Calculated properties

| crystal | space group | case | method | remark | result | measured |
|---|---|---|---|---|---|---|
| LiVAsO5 | Pnma, No. 62 | - | PBE | - | mean atomic volume 11.9 Å3/atom | volume = 11.39 Å³/atom (diffraction) |
| Cu5Zn8 | I-43m | -1% biaxial strain in the (001) plane | PET-OMat-S (machine-learned potential) | - | mean atomic volume 13.3 Å3/atom | unstrained Cu5Zn8 (I-43m): volume = 13.46 Å³/atom (diffraction) |
| HfTi3O8 | P2/c, No. 13 | P2/c-ordered, unlike-pair fraction 25% | PBE | doubtful: it includes the strain energy of another functional's geometry | ΔHf -3.16 eV/atom | - |
| Al4PSb2As | Pmm2, No. 25 | under 8 GPa | r2SCAN | - | lowest q = 0 optical phonon frequency ν_opt (minus sign if imaginary) 60.21 1/cm | - |
| CdMnSeTe | Cm, No. 8 | -1.5% strain applied along the [100] axis | HSE06 | - | net magnetization 0.00 Bohr magnetons per atom | - |
| Cs2Ag2TiS4 | P42/mcm | - | PBEsol | - | mean atomic volume 26.6 Å3/atom | volume = 27.35 Å³/atom (153 K, diffraction) |
| ZrTi2Nb2N5 | R3m, No. 160 | - | r2SCAN | - | ΔHf -1.63 eV/atom | - |
| hcp iridium | - | - | r2SCAN | - | D(E) averaged from about 0.2 eV below to about 0.2 eV above EF 1.156 states/eV per atom | - |
| HfNbO4 | P-4m2, No. 115 | +1% strain applied along the [001] axis | PBE | - | D(E) averaged from about 0.2 eV below to about 0.2 eV above EF 0.650 states/eV per atom | - |
| SnO (stannous oxide) | Pmn21, No. 31 | - | r2SCAN+rVV10 | without LO-TO splitting | ω_max(Γ) 527 1/cm | - |
| rutile NbO2 | P42/mnm | at 6 GPa | AM05 | - | D(E) averaged from about 0.2 eV below to about 0.2 eV above EF 0.476 states/eV per atom | - |
| TaPt3S6Te2 | P-6m2, No. 187 | - | LDA | doubtful: it includes the strain energy of another functional's geometry | ΔHf -0.30 eV/atom | - |
| Ti2SiO6 | C2, No. 5 | -1% strain applied along the [001] axis | AM05 | - | mean atomic volume 17.8 Å3/atom | - |
| ZrWS2 | Pmm2, No. 25 | -3% strain applied along the [010] axis | rev-vdW-DF2 | - | D(E) averaged from about 0.2 eV below to about 0.2 eV above EF 0.501 states/eV per atom; mean magnitude of the group velocity on the Fermi surface 4.835 10⁵ m/s; axial stress under uniaxial loading (tensile positive) -7.602 GPa | - |
| Hf2ZrCrC4 | C2/m, No. 12 | - | r2SCAN | - | D(E) averaged from about 0.2 eV below to about 0.2 eV above EF 0.268 states/eV per atom; spin polarization near the Fermi level 54.74 %; maximum atom-resolved spin moment 2.323 μB | - |
| TiSiO4 (titanium orthosilicate) | P-3m1, No. 164 | - | PBE | doubtful | calculated band gap 3.28 eV | - |
| CdPb3O4 | - | ultrathin sheet, under an in-plane biaxial strain of +1.6% | rev-vdW-DF2 | doubtful | ionization energy 4.39 eV | - |
| HfTaB2 | P4/mmm, No. 123 | - | r2SCAN | - | density 12.26 g/cm3; average nearest-neighbor distance 2.344 Å; lattice parameter a 3.318 Å; unit-cell parameter c 4.688 Å; average B-site bond length (6 nearest neighbors) 2.345 Å | - |
| Ti4V2CN | P-3m1, No. 164 | with the lattice vectors of Ti4Al2CN | PBEsol | - | average nearest-neighbor distance 2.276 Å; average V-site bond length (12 nearest neighbors) 2.904 Å | - |
| AlW3 | Fm-3m, No. 225 | - | PBEsol | - | DOS at EF 0.844 states/eV per atom; mean magnitude of the group velocity on the Fermi surface 4.651 10⁵ m/s | - |
| La2LuAlO6 | C2/m, No. 12 | -0.8% strain applied along the [001] axis | r2SCAN | - | reciprocal of the direction-averaged inverse hole effective mass 1.407 m0; strain energy per atom 0.739 meV atom⁻¹; axial stress under uniaxial loading (tensile positive) -2.151 GPa | - |
| Sr2HfPbO6 | P4/mmm, No. 123 | - | PBE | - | density 7.305 g/cm3; average nearest-neighbor distance 2.259 Å; lattice parameter a 4.215 Å; unit-cell parameter c 8.404 Å; average Hf-site bond length (6 nearest neighbors) 2.088 Å | - |
| In2AlGaSb3As | Cm | - | r2SCAN | - | ΔHf -0.28 eV/atom | - |
| InAlPAs | R3m, No. 160 | (0001)-plane biaxial strain: +3% | optB88-vdW | - | mean atomic volume 26.2 Å3/atom | - |